First-principles data

Ta3RuN4 in P-3m1 by optB88-vdW → average volume per atom 10.7 Å³ per atom
calcium sulphide (CaS) in P6₃/mmc, uniaxially strained by -1% along [11-20] by BEEF-vdW → average volume per atom 23.9 Å³ per atom; vs lab value: unstrained CaS (Fm-3m): volume 23.03 Å³/atom (diffraction)
HgSnAsSb in R3m by optB88-vdW → average volume per atom 32.9 Å³ per atom
molybdenum diphosphide (MoP₂) in Cmc2₁, under biaxial strain of -2% in the (100) plane by PBEsol → average volume per atom 14.0 Å³ per atom
Ba₂ZrGeO₆ in P4/mmm by PBEsol → average volume per atom 13.3 Å³ per atom
tantalum(IV) sulfide (TaS₂) in R-3m, uniaxially strained by -2.4% along [1-100] by optPBE-vdW → average volume per atom 20.3 Å³ per atom; vs lab value: unstrained TaS2 (Fmm2): volume 35.06 Å³/atom (diffraction)
wurtzite SiGe in P63mc, at 3 GPa by LDA → average volume per atom 20.2 Å³ per atom
CuHg₂BSe₂S₂ in Pmn2₁ by HSE06 → average volume per atom 21.1 Å³ per atom
MoRh₂ in Immm by WC → average volume per atom 14.2 Å³ per atom
CoAu5 in Cmmm by HSE06 (remark: not the ground state) → average volume per atom 16.9 Å³ per atom
calcium hexafluoroplumbate (CaPbF₆) in Fm-3m, at p = 4 GPa by SevenNet-l3i5 (machine-learned potential) → average volume per atom 19.3 Å³ per atom
Mg₄ZnCd₃Hg₄ in P-43m by LDA → average volume per atom 22.2 Å³ per atom
CdHg₃SeS₂Te in Cm by HSE06 → average volume per atom 29.0 Å³ per atom
InGa3PSb3 in P3m1, -2% uniaxial strain along [1-100] by r²SCAN → average volume per atom 27.9 Å³ per atom
Pb4GeSn3 in P2 by BEEF-vdW → average volume per atom 39.9 Å³ per atom
PdCu₄As in F-43m by r²SCAN → average volume per atom 13.2 Å³ per atom
La4PAsBiSb in P2/m by r²SCAN → average volume per atom 32.3 Å³ per atom
KLi₂Sb in R-3m by MACE-MPA-0+D3(BJ) (machine-learned potential) → average volume per atom 26.2 Å³ per atom
ZnY₂O₄ in Fd-3m by HSE06 → average volume per atom 14.2 Å³ per atom
In₂TeS₄ in C2/m by PBEsol+D3(BJ) (remark: doubtful: it relaxed to a cell whose proportions differ from the given one's by over 8%) → average volume per atom 23.2 Å³ per atom
TiNiAl in P63/mmc by MACE-MPA-0 (machine-learned potential) → average volume per atom 13.9 Å³ per atom
ZrNiGe in Pnma by PBEsol → average volume per atom 15.2 Å³ per atom
Zr6ScGa2N3 in C2/m by r²SCAN+rVV10 → average volume per atom 16.6 Å³ per atom
Lu2SSeH2 in P-3m1 by PBEsol → average volume per atom 14.4 Å³ per atom
SbAsO₄ in I4₁/a by HSE06 → average volume per atom 12.1 Å³ per atom; vs lab value: SbAsO4 (P21/m): volume 14.65 Å³/atom (diffraction)
Zr2TiS3H3Cl3 in Cm by r²SCAN+D3(BJ) → average volume per atom 16.2 Å³ per atom
CdHgSTe in Pmm2 by r²SCAN → average volume per atom 30.2 Å³ per atom
TiSi₂O₆ in P-31m by HISS → average volume per atom 8.4 Å³ per atom
ordered CdS₀.₇₅Se₀.₂₅ in I4/mmm by HSE06 → average volume per atom 21.0 Å³ per atom
SOF2 in P1 by optPBE-vdW → average volume per atom 16.9 Å³ per atom
IrIn6 in P4/mmm, -3% biaxial strain in the (001) plane by r²SCAN → average volume per atom 23.5 Å³ per atom
Al₆P₅As in P3m1, at p = 1 GPa by PET-OMAD-S+D3(BJ) (machine-learned potential) → average volume per atom 20.1 Å³ per atom